Calculated properties

## cubic Sb2O3 in Fd-3m
r²SCAN+D3(BJ) results
calculated VBM–CBM gap: 3.40 eV
lab value: band gap 4.2 eV (senarmontite)

## tetragonal Si in I4/mmm, starting from the I4/mmm structure
LDA results
calculated VBM–CBM gap: 0.00 eV
lab value: Si (phase not stated): band gap 1.12 eV (298 K, indirect, bulk)

## monoclinic SnMgSiGeN4 in Cm, (001) plane strained biaxially by +2%
HSE06@PBE results
calculated VBM–CBM gap: 1.87 eV

## cubic Sn4Ge3C in P-43m, uniaxial [111] strain of +2.4%
PBEsol results
calculated VBM–CBM gap: 0.00 eV

## ScGa4Al3N8 in Pm, -3% uniaxial strain along [100], other dimensions held
LDA results
calculated VBM–CBM gap: 2.88 eV

## orthorhombic Li2TiO3 in Immm
PBE0 results
calculated VBM–CBM gap: 4.34 eV

## ZrSnSe3Te, sheet
LDA results
calculated VBM–CBM gap: 0.00 eV

## cubic HfGe in F-43m, cell parameters taken from PbGe
WC results
calculated VBM–CBM gap: 0.37 eV
lab value: unstrained HfGe (Pnma): band gap 0 eV (metallic, no gap)